Simulation summary

HfZrCN (R3m) by DFT-r2SCAN => net magnetic moment 0.00 μB per atom
Ag2BiNi2(AsO4)3 (I41/acd), (110) surface by r2SCAN+U => surface energy 1.47 J/m²
quaternary Heusler TiVCrAl by DFT-r2SCAN => computed least direct gap 0.86 eV
AgInS2 (silver indium sulfide) (R-3m) by r2SCAN+rVV10 => volume 23.6 Å³ per atom [measured: volume 19.76 Å³/atom (diffraction)]
Ti3SiC2 (titanium silicon carbide) (P63/mmc) by anisotropic Eliashberg theory in r2SCAN => superconducting temperature by anisotropic Eliashberg theory in r2SCAN 0.7 K
LuBi3O6 (lutetium bismuth oxide) (R3) by DFT-r2SCAN => bulk modulus 67 GPa
Sc2TiN2 (scandium titanium nitride) (P-3m1) by DFT-r2SCAN => phonon-limited resistivity at 300 K along the best direction in r2SCAN 18.70 μΩ cm, ratio of the highest to the lowest resistivity by direction in r2SCAN 6.67, phonon-limited resistivity at 77 K by Ziman's formula 1.67 μΩ cm, rise of the phonon-limited resistivity with temperature at 300 K in r2SCAN 0.454 % per K, Drude lifetime of the electrons at 300 K in r2SCAN 20.3 fs, plasma energy in r2SCAN 3.04 eV
delafossite CuCoO2 (R-3m) by DD-r2SCANH with spin-orbit coupling => computed band gap 1.97 eV
Al2Si2O7 (P-1) by r2SCAN, from the elastic constants => longitudinal sound speed of a polycrystal 9.20 km/s, shear sound speed of a polycrystal 5.26 km/s, Debye temperature from the elastic constants 790 K
Ba4Al8O15 (barium aluminum oxide) (P6322) by r2SCANh => density 4.10 g/cm³, energy above competing phases 26 meV/atom
Bi6TeO12 (P-1) by strained cells' stresses (r2SCAN) => longitudinal modulus, as AMSET was given it 73 GPa
ordered Hf0.5Ti0.5Ru (Fm-3m), spin-orbit: if heavy by the Boltzmann equation for a metal (r2SCAN, scaled by Ziman's formula, with PBEsol's spin-orbit correction) => phonon-limited resistivity at 77 K by Ziman's formula 0.95 μΩ cm
4H-barium ruthenate, double counting: following, bands: r2scan, kelvin: 600 by r2SCAN+DMFT at 600 K => resistivity's change with a tenth of the assumed scattering rate 41 %, paramagnet's electronic thermal conductivity at 600 K by DMFT 4.1 W/(m K)
TiTa3C2N2 (R-3m), spin-orbit: if heavy by Eliashberg theory (on r2SCAN's linear response, with PBEsol's spin-orbit correction) => coherence length without defects in r2SCAN, with any correction for spin-orbit coupling 15 nm, spread of the superconducting gap over the Fermi surface in r2SCAN, with any correction for spin-orbit coupling 27 %, product of λ and the phonons' mean square energy in r2SCAN, with any correction for spin-orbit coupling 1291 meV²
BaSr2O2(O2) (I4/mmm) by G₀W₀@r2SCAN (with r2SCAN's spin-orbit coupling added) => computed least direct gap by G0W0 with spin-orbit coupling 4.24 eV, computed excess of the least direct gap over the band gap by G0W0 with spin-orbit coupling 0.00 eV
Li2CuO2 (lithium cuprate) (Immm), temperature: 300 by Boltzmann equation in PET-OMat, on a structure that the potential relaxed and DFT didn't => mean lattice thermal conductivity at 300 K by the Boltzmann equation in a learned potential 16.03 W/(m K), lattice thermal conductivity in its best direction at 300 K by the Boltzmann equation in a learned potential 22.64 W/(m K), lattice thermal conductivity in its worst direction at 300 K by the Boltzmann equation in a learned potential 11.82 W/(m K), ratio of the best direction's lattice thermal conductivity to the worst's at 300 K by the Boltzmann equation in a learned potential 1.91, mean lattice thermal conductivity with one isotope of each element at 300 K by the Boltzmann equation in a learned potential 16.44 W/(m K), mean width of the phonons, as a share of their frequency, at 300 K by the Boltzmann equation in a learned potential 1.90 %
CrHfSbO6 (Pnc2) by r2SCAN+U => shear modulus 101 GPa, Young's modulus 262 GPa
CaCdO2 (Fd-3m) by DFT-HSE06 => computed band gap 3.41 eV [measured: Cd0.5Ca0.5O (alloy, Fm-3m): optical gap 2.83 eV]
ordered Zr0.2Ti0.8C (C2/m) by DFT-r2SCAN => volume 10.8 Å³ per atom
Ag3Cu3P2S8 (P1) by DFT-r2SCAN => shear modulus 23 GPa, Young's modulus 61 GPa
Ag3In8Ga intermetallic (P422) by DFT-r2SCAN => resistivity times mean free path 12.4 10⁻¹⁶ Ω m², resistivity times mean free path, along the best axis 12.2 10⁻¹⁶ Ω m², resistivity times mean free path, along the worst axis 12.7 10⁻¹⁶ Ω m², spin polarisation of the current, negative for the minority spin 0.00 %
Ge6S7 (Cmcm), start: r²SCAN by GW (G₀W₀@r2SCAN) => computed band gap 1.74 eV
MnPdPt2O6 (manganese palladium platinum oxide) (Cccm) by r2SCAN+U => free path beyond which half of the heat is carried at 300 K by the Boltzmann equation in r2SCAN+U 87.4 nm, share of the heat-carrying phonons' scattering that is by four-phonon collisions at 300 K by the Boltzmann equation in r2SCAN+U 3.2 %
(O2)NbF6 (Immm) by DFT-HSE06 => computed band gap 2.15 eV